Computed values

Task: estimate the DFT-r2SCAN result for Ni2NbSi (Cm).
Answer: magnetic moment per atom 0.00 μB/atom

Q: What does DFT-HSE06 give for MgCdS2 (Cmmm, orthorhombic)?
A: The calculated E_g^dir is 3.31 eV and the calculated band gap including spin-orbit coupling is 3.30 eV.

Task: estimate the DFT-HSE06 result for LiFeAlH6 (P31c).
Answer: calculated E_g 3.50 eV

Task: estimate the DFT-r2SCAN result for the (111) face of Fe4Co3Ni (P4/mmm, tetragonal).
Answer: surface energy γ 2.68 J m⁻²

Q: What does DFT-r2SCAN give for K3Rh2 (P4/nmm, tetragonal)?
A: The formation energy from the elements is 0.25 eV/atom.

Q: What does PBE0 give for Ba2Tc3O8 (Cmmm, orthorhombic)?
A: The V/N is 12.5 Å³ per atom.

Task: estimate the DFT-r2SCAN result for the (011) face of lanthanum(III) oxide (La2O3) (Pbcn, orthorhombic).
Answer: surface energy γ 0.96 J m⁻²

Q: What does DFT (LDA) give for MnOs2B2 (P-3m1, trigonal)?
A: The magnetisation with non-collinear order allowed is 0.00 T and the stabilisation of the most favourable collinear or non-collinear magnetic structure with respect to FM is 201 meV per magnetic atom.

Task: estimate the DFT-HSE06 result for Re3HSe4 (C2/m, monoclinic).
Answer: calculated E_g 1.60 eV

Q: What does DFT-r2SCAN give for W4MnSi3 (I4/mcm, tetragonal)?
A: The largest atomic magnetic moment is 2.69 μB, the μ_0M_s is 0.00 T, the absolute spin polarisation at the Fermi level is 0.00 % and the FM stabilisation energy against the most favourable competing order is -38.5 meV per magnetic atom.

Task: estimate the r2SCAN+rVV10 result for strontium monotelluride (SrTe) (P4/nmm, tetragonal).
Answer: calculated E_g 1.48 eV
When SrTe (Fm-3m) is measured, the smallest direct gap is 3.6 eV (optical spectroscopy).

Q: What does HSEsol give for Fr2InCmCl6 (Fm-3m, cubic)?
A: The calculated E_g is 3.66 eV.

Q: What does r2SCAN+rVV10 give for RhTiS3 (P-31m, trigonal)?
A: The magnetic moment per atom is 0.00 μB/atom.

Task: estimate the r2SCAN+rVV10 result for Pb5TiO8 (Cccm, orthorhombic).
Answer: ρ 8.42 g/cm^3, energy relative to competing phases 27 meV/atom and cohesion energy 4.77 eV/atom

Q: What does r2SCAN+rVV10 give for NiCoMoS4 (P3m1)?
A: The formation energy from the elements is -0.61 eV/atom.

Task: estimate the DFT-r2SCAN result for KBiIrO6 (P312, trigonal) (remark: the magnetic order is undecided).
Answer: magnetic moment per atom 0.00 μB/atom

Q: What does DFT-r2SCAN give for Ti2MnIr (Pm)?
A: The largest atomic magnetic moment is 3.37 μB, the μ_0M_s is 0.44 T and the absolute spin polarisation at the Fermi level is 24 %.

Q: What does DFT-r2SCAN give for NiPt (P63/mmc, hexagonal)?
A: The magnetic moment per atom is 0.57 μB/atom.
As measured, NiPt (disordered, Fm-3m) has a saturation moment per atom of 0.25 μB (disordered, vibrating sample magnetometer).

Q: What does DFT-r2SCAN give for Gd2IrO5 (Immm, orthorhombic)?
A: The V/N is 15.7 Å³ per atom.

Q: What does DFT-r2SCAN give for B19 nickel titanium (Pmma, orthorhombic)?
A: The magnetic moment per atom is 0.00 μB/atom.

Q: What does DFT-r2SCAN give for YMo4N5 (Pmma)?
A: The magnetic moment per atom is 0.00 μB/atom.

Task: estimate the r2SCAN+U result for BaV8O20 (P2, monoclinic).
Answer: formation energy from the elements -2.43 eV/atom

Task: estimate the r2SCAN+U result for Mg5CoFe12O24 (Imm2, orthorhombic).
Answer: shear modulus 74 GPa and Young's modulus E 195 GPa

Q: What does r2SCANh give for SrSm2O4 (Pnma)?
A: The formation energy from the elements is -3.52 eV/atom.